First-principles data

compound, symmetry, functional, result, lab value
KLiO, C2/m, HSE06 hybrid DFT, computed minimum direct band gap 3.67 eV; D_calc 2.15 g cm⁻³; energy relative to competing phases 24 meV atom⁻¹, -
barium ruthenium trioxide, "P321, no. 150", r2SCAN meta-GGA, computed minimum direct band gap 0.55 eV, -
Yb2PaN3, C2/m, HSE06 hybrid DFT, computed minimum direct band gap 0.28 eV, -
Na2ZnGeO4, I-4, HSE06 hybrid DFT, computed minimum direct band gap 4.50 eV; D_calc 3.89 g cm⁻³; energy relative to competing phases 12 meV atom⁻¹, -
La2Gd4O9, "C2/m, no. 12", HSE06 hybrid DFT, computed minimum direct band gap 4.98 eV; D_calc 7.62 g cm⁻³; energy relative to competing phases 34 meV atom⁻¹, -
Ti2ClF7, "C2/c, no. 15", r2SCAN meta-GGA, computed minimum direct band gap 3.29 eV, -
La4Ni3O12, "R-3, no. 148", HSE06 hybrid DFT, computed minimum direct band gap 2.14 eV, -
Li2SiB3, R-3m, HSE06 hybrid DFT, computed minimum direct band gap 2.15 eV, -
Th2TeSe3, "Pmn2_1, no. 31", HSE06 hybrid DFT, computed minimum direct band gap 0.64 eV; bandgap calculated with spin–orbit coupling (SOC) 0.37 eV, -
Ba2SiS4, Pnma, HSE06 hybrid DFT, computed minimum direct band gap 4.10 eV, -
La3Ga3Mo2O12, "P1, no. 1", HSE06 hybrid DFT, computed minimum direct band gap 3.02 eV; bandgap calculated with spin–orbit coupling (SOC) 2.79 eV, -
trihafnium tetranitride, "Pnma, no. 62", r2SCAN meta-GGA, computed minimum direct band gap 0.30 eV, Hf3N4 (I-43d): band gap 2.05 eV (soft X-ray absorption and emission spectroscopy)
LiNbO3-type lithium metatantalate, -, HSE06 hybrid DFT, computed minimum direct band gap 5.46 eV, smallest direct gap 4.9 eV (298 K)
In4SbAs3, "P2_1/m, no. 11", HSE06 hybrid DFT, computed minimum direct band gap 0.64 eV; bandgap calculated with spin–orbit coupling (SOC) 0.54 eV, -
LiBaMgAlSiN4, "P4_2, no. 77", HSE06 hybrid DFT, computed minimum direct band gap 2.93 eV, -
ZnAl6As4Se4, I-42m, HSE06 hybrid DFT, computed minimum direct band gap 2.50 eV, -
GdHfO2N, "Pnma, no. 62", HSE06 hybrid DFT, computed minimum direct band gap 3.44 eV, -
stannic oxide, "P321, no. 150", HSE06 hybrid DFT, computed minimum direct band gap 2.88 eV, SnO2 (P42/mnm): band gap 3.5 eV (approximate)
Ge, P6122, HSE06 hybrid DFT, computed minimum direct band gap 2.01 eV, -
Cd30SnSe22S10, "Cm, no. 8", HSE06 hybrid DFT, computed minimum direct band gap 1.38 eV, -
gallium antimonate, "P-42_1m, no. 113", HSE06 hybrid DFT, computed minimum direct band gap 3.09 eV; bandgap calculated with spin–orbit coupling (SOC) 3.09 eV, -
Mg3Cr2F12, "P2_12_12, no. 18", HSE06 hybrid DFT, computed minimum direct band gap 5.09 eV, -
TlLaSe2, "P6_3/mmc, no. 194", HSE06 hybrid DFT, computed minimum direct band gap 2.91 eV; bandgap calculated with spin–orbit coupling (SOC) 2.20 eV, -
Y2Se3, C2/m, HSE06 hybrid DFT, computed minimum direct band gap 2.53 eV, -
Cu3VTe2Se2, "Cmm2, no. 35", HSE06 hybrid DFT, computed minimum direct band gap 1.54 eV; bandgap calculated with spin–orbit coupling (SOC) 1.14 eV, -
trigonal hafnium molybdate, "P-31c, no. 163", HSE06 hybrid DFT, computed minimum direct band gap 4.79 eV; bandgap calculated with spin–orbit coupling (SOC) 4.66 eV, -
Bi2W4Se5S3Br3Cl3, "P3, no. 143", HSE06 hybrid DFT, computed minimum direct band gap 1.91 eV, -
Na2Si2O5, Pccn, HSE06 hybrid DFT, computed minimum direct band gap 6.42 eV, -
AgCuMgSiS4, I-4, HSE06 hybrid DFT, computed minimum direct band gap 3.09 eV; bandgap calculated with spin–orbit coupling (SOC) 3.00 eV; D_calc 3.60 g cm⁻³; energy relative to competing phases -6 meV atom⁻¹, -
Rb3Rh2I9, P63/mmc, HSE06 hybrid DFT, computed minimum direct band gap 1.73 eV; bandgap calculated with spin–orbit coupling (SOC) 1.46 eV, -
Al4Si3O12, "I-42d, no. 122", HSE06 hybrid DFT, computed minimum direct band gap 7.71 eV, -
LaFe7O12, "Im-3, no. 204", r2SCAN+U, computed minimum direct band gap 1.23 eV, -